DSH gives CdI2-type SiS2 in P-3m1 (+3% biaxial strain in the (0001) plane, other dimensions held) a calculated smallest direct gap of 3.222 eV.
GW (G₀W₀@HSE06) gives CuNO<sub>3</sub> in R-3c a calculated smallest direct gap of 2.666 eV.
HSE06 predicts that MgAs4O8 in P-1 (remark: doubtful: it relaxed to a cell whose proportions differ from the given one's by over 8%) has a calculated smallest direct gap of 2.951 eV.
HSE06 predicts that LaAsO<sub>3</sub> in R3m has a calculated smallest direct gap of 5.534 eV.
HSE06 gives ordered In<sub>0.5</sub>Ga<sub>0.5</sub>P<sub>0.5</sub>As<sub>0.5</sub> in R3m (under biaxial strain of -3% in the (0001) plane) a calculated smallest direct gap of 0.863 eV, an energy relative to the unstrained cell of 21.86 meV/atom and a mean in-plane stress, positive in tension of -5.010 GPa.
HSE06 gives MgCdSe2 in R3m (-1.2% uniaxial strain along [0001]) a calculated smallest direct gap of 2.316 eV, an energy relative to the unstrained cell of 1.081 meV/atom and a uniaxial stress, positive in tension of -0.741 GPa.
PBEsol gives cubic K2SiH6 in Fm-3m a calculated smallest direct gap of 2.346 eV.
ωB97X gives double perovskite Sr2AlTaO6 in Fm-3m (+1.2% uniaxial strain along [001]) a calculated smallest direct gap of 10.36 eV, an energy relative to the unstrained cell of 1.083 meV/atom and a uniaxial stress, positive in tension of 2.579 GPa.
HSE06 predicts that ilmenite-type NaNbO<sub>3</sub> in R-3 has a calculated smallest direct gap of 5.639 eV. Experimentally, NaNbO3 (Pbcm) has a smallest direct gap of 4.45 eV (295 K, spectroscopic ellipsometry).
TPSSh gives ordered Mg<sub>0.2</sub>Hg<sub>0.8</sub>S<sub>0.8</sub>Se<sub>0.2</sub> in R3m a calculated smallest direct gap of 0.592 eV.
HSE06+D3(BJ) gives Bi<sub>3</sub>SbSe<sub>3</sub>Te<sub>3</sub> in R3m a calculated smallest direct gap of 0.686 eV.
LDA predicts that ordered Ge<sub>0.4</sub>Si<sub>0.6</sub> in R3m has a calculated smallest direct gap of 1.173 eV.
HSE06 gives the potassium lutetium oxide KLuO<sub>2</sub> in P6<sub>3</sub>/mmc (+4.5% shear, axes [1-100] and [11-20]) a calculated smallest direct gap of 5.256 eV, an energy relative to the unstrained cell of 7.682 meV/atom and a shear stress of 3.553 GPa.
GW (G₀W₀@r²SCAN) predicts that B<sub>2</sub>NP in P-4m2 (under biaxial strain of +3% in the (110) plane) has a calculated smallest direct gap of 2.374 eV.
optB86b-vdW predicts that NbTe<sub>2</sub>IBr in P-1 has a calculated smallest direct gap of 0.339 eV.
rVV10 gives the hafnium zirconium tin sulfide HfZrSnS<sub>6</sub> in R3 (P = 2 GPa) a calculated smallest direct gap of 0.843 eV.
HSE06+D3(BJ) gives 2H-WSe<sub>2</sub> (under biaxial strain of +0.75% in the (0001) plane) a calculated smallest direct gap of 1.834 eV. As measured, unstrained WSe2 (P63/mmc) has a smallest direct gap of 1.69 eV (0 K, reflectance of the A exciton).
rVV10 gives Zn<sub>3</sub>NCl<sub>2</sub>I in Pm a calculated smallest direct gap of 1.056 eV.
evGW0@r²SCAN predicts that TiAuAl in F-43m (on the lattice of HfAuAl) has a calculated smallest direct gap of 1.387 eV.
sX-LDA predicts that GaPbIO<sub>6</sub> in P312 has a calculated smallest direct gap of 3.284 eV.
rSCAN gives AlN in R3m (-1.6% uniaxial strain along [0001]) a calculated smallest direct gap of 4.913 eV. In experiments on AlN (F-43m), the smallest direct gap is 5.93 eV (film, spectroscopic ellipsometry).
BEEF-vdW predicts that LiTlZrF6 in P312 (-1.5% biaxial strain in the (0001) plane) has a calculated smallest direct gap of 5.726 eV.
DD-r²SCANH gives the barium gold arsenide Ba<sub>2</sub>AuAs in Fm-3m a calculated smallest direct gap of 1.291 eV.
PBEsol predicts that the scandium indium zinc selenide ScInZnSe<sub>3</sub> in Cmcm (under biaxial strain of -1% in the (010) plane) has a calculated smallest direct gap of 1.114 eV.